With DFT (r2SCAN), we obtain for NiRuGa2 [P4/mmm] a volume of 12.8 Å³ per atom. Calculations on Na2Sn2O3 [I2_13] with r2SCAN+rVV10 yield a volume of 16.1 Å³ per atom. Calculations on Y3Cu2Al9 [Immm] with DFT (r2SCAN) yield a volume of 18.3 Å³ per atom. With DFT (r2SCAN), we obtain for TaAg55Al8 [P4/mmm] a volume of 17.0 Å³ per atom. With DFT (r2SCAN), we obtain for ScBO [P-3m1] a volume of 12.3 Å³ per atom. With r2SCANh, we obtain for Sr11Sb4Te5 [Cc] a volume of 37.0 Å³ per atom. With DFT (r2SCAN), we obtain for Ag3Sn5P6 [R3m] a volume of 21.1 Å³ per atom. With DFT (PBEsol), we obtain for Zr3N4 [R3m] a volume of 12.8 Å³ per atom. As measured, Zr3N4 (I-43d) has a volume of 10.94 Å³/atom (diffraction). Calculations on EuZn7Ni8(CN)32 [P-42m] with DFT (r2SCAN) yield a volume of 18.3 Å³ per atom. With DFT (r2SCAN), we obtain for Zr7N9 [Immm] a volume of 13.2 Å³ per atom. Calculations on Ra2RhH6 [Fm-3m] with DFT (r2SCAN) yield a volume of 15.7 Å³ per atom. With DFT (r2SCAN), we obtain for K2NaCu32Ag6 [P-3m1] a volume of 16.7 Å³ per atom. Calculations on Ca2Ni3O8 [R-3m] with r2SCAN+U+rVV10 yield a volume of 11.1 Å³ per atom. With DFT (r2SCAN), we obtain for Ta4N5 [I4/m] a volume of 11.2 Å³ per atom. With r2SCAN+rVV10, we obtain for Ga2HfTeSe3 [P3m1] a volume of 26.7 Å³ per atom. With DFT (r2SCAN), we obtain for CsTi2W9Si22N44 [Pm] a volume of 13.4 Å³ per atom. Calculations on MnAl7Nb8O31F [Pm] with r2SCAN0 yield a volume of 11.8 Å³ per atom. Calculations on Mn4Fe10Si4Bi5 [Cmmm] with DFT (r2SCAN) yield a volume of 16.1 Å³ per atom. Calculations on HgCdSO3F4 [P2_1] with HSE06+D3 yield a volume of 13.4 Å³ per atom. With DFT (r2SCAN), we obtain for HoCuIn [P-62m] a volume of 20.5 Å³ per atom. Calculations on Na2HSiTe3O12F [Cm] with HSEsol yield a volume of 11.8 Å³ per atom. Calculations on MnGa3Nb11WO36 [P1] with DFT (r2SCAN) yield a volume of 11.8 Å³ per atom. Calculations on Ca12Bi8Sc11NbS16 [P-3m1] with r2SCAN+rVV10 yield a volume of 23.0 Å³ per atom. With HSEsol, we obtain for K5Pb3CuI12 [Pm] a volume of 48.4 Å³ per atom. With DFT (r2SCAN), we obtain for Rb2BiNbO6 [P4mm] a volume of 14.3 Å³ per atom. With DFT (r2SCAN), we obtain for Tl23Hg(P2O7)6 [P3] a volume of 17.0 Å³ per atom. Calculations on V7Hg2 [I4/mmm] with DFT (r2SCAN) yield a volume of 15.4 Å³ per atom. With DFT (r2SCAN), we obtain for Sr2Am2O5 [Cmcm] a volume of 16.5 Å³ per atom. With DFT (r2SCAN), we obtain for Ag3TaTe3Se [R3m] a volume of 32.5 Å³ per atom. With DFT (r2SCAN), we obtain for Ti3CuAu2 [Pmma] a volume of 16.0 Å³ per atom. With DFT (r2SCAN), we obtain for Ca2Sc5O9 [C2/m] a volume of 11.8 Å³ per atom. With r2SCAN+U+rVV10, we obtain for VSbO5 [P4_12_12] a volume of 15.4 Å³ per atom.